Computed values

crystal, symmetry, expt., theory, remark, net magnetic moment μ [μB per atom]
CuS, F-43m, -, r²SCAN+rVV10, -, 0.00
orthorhombic perovskite lanthanum gallate, -, -, r²SCAN, -, 0.00
CGeV₂ MAX phase, -, -, r²SCAN, -, 0.00
Co₂FeY₂, Immm, -, r²SCAN, -, 0.00
SbS, P-3m1, -, r²SCAN+rVV10, -, 0.00
FLa₂N, R3̄m, -, r²SCAN, -, 0.00
Sb₂Se₂Te, C2/m, -, r²SCAN, -, 0.00
lead fluosilicate, R3̄m, -, r²SCAN, -, 0.00
Dy₆LiS₈, Fm3̄m, -, r²SCAN, 4f moments left out, 0.00
AuSbSr₂, Fm3̄m, -, r²SCAN+rVV10, -, 0.00
full-Heusler Co₂SiTi, -, "saturation moment per atom 0.49 μB (L2_1 Heusler, 5 K, SQUID magnetometry)", r²SCAN, -, 0.50
sodium orthotitanate, P1̄, -, r²SCAN, -, 0.00
CdRu₂Y₃, P4/mmm, -, r²SCAN, -, 0.00
BBa₃O₃P, P6₃/mmc, -, r²SCAN, -, 0.00
Ta6W3Mo, P21/m, -, r²SCAN, -, 0.00
Ca₂Mn₃O₈, C2/m, -, HSE06, -, 0.00
GeSe2, Ibam, -, rev-vdW-DF2, -, 0.00
Ge₂MgNiO₆, C2/c, -, r²SCAN+U, -, 0.00
lithium manganese(III) oxide, Pmmn, -, PBE0, -, 0.00
Ag₃Sb₂Sr, C2/m, -, r²SCAN, -, 0.00
CrLaSe₃, Pnma, -, r²SCAN, -, 0.00
Fe₁₇O₁₈, P1̄, -, r²SCAN+U, -, 0.00
LaRhTe, P63/mmc, -, r²SCANh, -, 0.00
Fe₂Ge₄Ho₃, C2/m, -, r²SCAN, 4f moments left out, 0.00